Simulation summary

We ran DFT-r2SCAN on triclinic Ag₄YLa₃Te₈ (No. 1) and found that its atomic volume is 32.4 A^3/atom.
When hexagonal ordered Cs₀.₅Rb₀.₅I (No. 187) is calculated with DFT-r2SCAN, the highest Γ-point phonon frequency of the simulation cell is 78.16 cm-1.
We ran DFT-HSE06 on orthorhombic dipotassium selenide (K₂Se) (No. 43) and found that its calculated Eg (direct) is 2.837 eV.
We ran DFT-PBEsol on monoclinic La₆AsP₃Se₂ (No. 5) (under biaxial strain of +0.8% in the (100) plane) (remark: without LO-TO splitting) and found that its highest-frequency Γ mode without LO–TO splitting is 253 cm-1.
We ran rev-vdW-DF2 on 2H-tungsten disulphide (No. 194) (remark: without LO-TO splitting) and found that its highest-frequency Γ mode without LO–TO splitting is 430 cm-1. When WS2 (P63/mmc) is measured, the highest zone-centre phonon is 438.3 cm⁻¹ (powder, 300 K, infrared reflectance).
We ran DFT-HSE06 on V4GaGe (P4/mmm) (+2% biaxial strain in the (001) plane) (remark: without LO-TO splitting) and found that its highest-frequency Γ mode without LO–TO splitting is 348 cm-1.
When PdAuIn2 (P4/mmm) (at 10 GPa) is calculated with HSE12, the D(E) averaged from about 0.2 eV below to about 0.2 eV above EF is 0.196 states/eV per atom and the mean Fermi speed is 13.05 10⁵ m/s.
When V2CuGa (P4/mmm) is calculated with rMS-RPBEl, the enthalpy of formation is -0.18 eV per atom.
When In3PAsSb (Cm) is calculated with DFT-r2SCAN, the modulus of rigidity (Hill average) is 28.06 GPa, the modulus of elasticity (Hill average) is 71.98 GPa, the Poisson's ratio νH in the Hill approximation is 0.283, the Vickers hardness predicted by an empirical model is 4.236 GPa, the longitudinal sound speed in the polycrystalline material is 4.159 km s⁻¹ and the transverse sound velocity vt of the polycrystalline aggregate is 2.289 km s⁻¹.
When monoclinic gallia (Ga₂O₃) (No. 12) is calculated with DFT-HSE06, the calculated bandgap is 3.01 eV. As measured, Ga2O3 (β, C2/m) has a band gap of 4.85 eV (approximate).
We ran DFT-r2SCAN on NaPS3 (Immm) and found that its calculated bandgap is 1.87 eV.
We ran PET-OMAD-S (machine-learned potential) on cubic Ga₂Mg (No. 227) and found that its longitudinal sound speed in the polycrystalline material is 3.622 km s⁻¹, its transverse sound velocity vt of the polycrystalline aggregate is 1.427 km s⁻¹ and its elastic-constant Debye temperature TD is 181.6 K.
We ran MACE-MPA-0 (machine-learned potential) on orthorhombic ZnCa₂PAs (No. 36) and found that its bulk modulus B0 is 52 GPa.
We ran r²SCAN+SOC on tetragonal GaHf₂Ti (No. 123) and found that its D(E) averaged from about 0.2 eV below to about 0.2 eV above EF is 0.869 states/eV per atom.
When tetragonal CSi₉ (No. 82) is calculated with DFT-PBEsol (remark: doubtful), the one-third of the trace of the high-frequency dielectric tensor is 14.11, the Tr(κL)/3 at 300 K is 65.35 W/mK, the basal-plane (⊥ c) lattice thermal conductivity at T = 300 K is 63.65 W/mK, the lattice thermal conductivity in the c direction at 300 K is 68.75 W/mK, the average lattice thermal conductivity of the isotopically pure crystal at 300 K is 67.56 W/mK and the long-wavelength index of refraction (isotropic average) is 3.757.
We ran DFT-PBEsol on cubic BaZrO3 (Pm-3m) (+2% uniaxial strain along [001], other dimensions held) and found that its lowest optical phonon frequency at Γ (imaginary shown as negative) is 51.18 cm-1, its one-third of the trace of the high-frequency dielectric tensor is 4.935, its long-wavelength index of refraction (isotropic average) is 2.222 and its optical anisotropy Δn (ne − no) is -0.008. Measurements on unstrained BaZrO3 (Pm-3m) find an electronic permittivity of 4.